Calculated properties

compound & symmetry & case & measured & functional & remark & result \\
\hline
6H-silicon carbide & - & Mo on the Si site ($\mathrm{Mo_{Si}}$) (site 3 of 3), substituted fraction x = 1/24 & undoped SiC (6H, P63mc): band gap = 3.0 eV (298 K) & mBEEF & - & computed widest gap near the Fermi level 0.908 eV; computed gap between filled and empty levels 0.658 eV \\
ordered Hf$_{0.5}$Ti$_{0.5}$S$_{0.5}$Se$_{1.5}$ & Pm & ultrathin sheet, 1L & - & HSE06+D3(BJ) & - & computed smallest direct gap 0.759 eV \\
CuNiMg$_{2}$ & Fm$\bar{3}$m & Fe on the Cu site ($\mathrm{Fe_{Cu}}$), substituted fraction x = 1/8 & - & r²SCAN & - & density of states within about 0.4 eV of the Fermi level 0.468 states/eV per atom; spin polarisation near the Fermi level -12.48 %; net spin moment of the cell 3.358 μB; largest spin moment on one atom 3.052 μB \\
Ga$_{25}$In$_{2}$Hf$_{9}$ & I4/mmm & dopants on mutually distant sites & - & PBEsol & - & density of states within about 0.4 eV of the Fermi level 0.276 states/eV per atom; interaction energy of the pair (negative for attraction) 0.017 eV \\
Bi$_{2}$GaZr$_{2}$Hf$_{4}$ & Amm2 & - & - & PET-OMAD-S (machine-learned potential) & - & bulk modulus 106 GPa \\
Ni$_{5}$Mn$_{2}$Ge & Pbam & Zn on the Ni site ($\mathrm{Zn_{Ni}}$) (site 3 of 3), substituted fraction x = 1/20 & - & r²SCAN+rVV10 & doubtful: it includes the strain energy of another functional's geometry & substitution energy 0.25 eV \\
ZnBe$_{2}$Se$_{3}$ & Cc & S on the Se site ($\mathrm{S_{Se}}$) (site 1 of 3), substituted fraction x = 1/18 & - & r²SCAN & - & lattice constant a 6.498 Å; lattice constant b 11.29 Å; lattice constant c 6.492 Å; mean distance from the doped site to its 4 nearest neighbours 2.235 Å; change in volume per atom -0.879 % \\
strontium dialuminate & C2/c & Hf on the Sr site ($\mathrm{Hf_{Sr}}$), substituted fraction x = 1/4 & - & MACE-MPA-0 (machine-learned potential) & - & substitution energy 2.67 eV \\
Cu$_{3}$Au & Pmmm & neutral antisite Au on the Cu sublattice ($\mathrm{Au_{Cu}}$) (next to 4 Au and 8 Cu), Au-rich limit, 32-atom supercell & - & HSE06 & doubtful: it includes the strain energy of another functional's geometry & defect formation energy 0.23 eV \\
Al$_{2}$CuAg & P3m1 & Zn on the Al site ($\mathrm{Zn_{Al}}$) (next to 3 Ag and 9 Al), substituted fraction x = 1/18 & - & PET-MAD-S 1.6 (machine-learned potential) & - & substitution energy 0.10 eV \\
SrZn2 & P6/mmm & - & SrZn2 (Imma): volume = 24.28 Å³/atom (diffraction) & PBEsol & - & volume 24.1 Å³ per atom \\
V$_{5}$Ba$_{5}$O$_{14}$ & P$\bar{3}$m1 & - & - & AM05 & - & density of states within about 0.4 eV of the Fermi level 0.393 states/eV per atom; spin polarisation near the Fermi level 40.56 %; largest spin moment on one atom 1.684 μB \\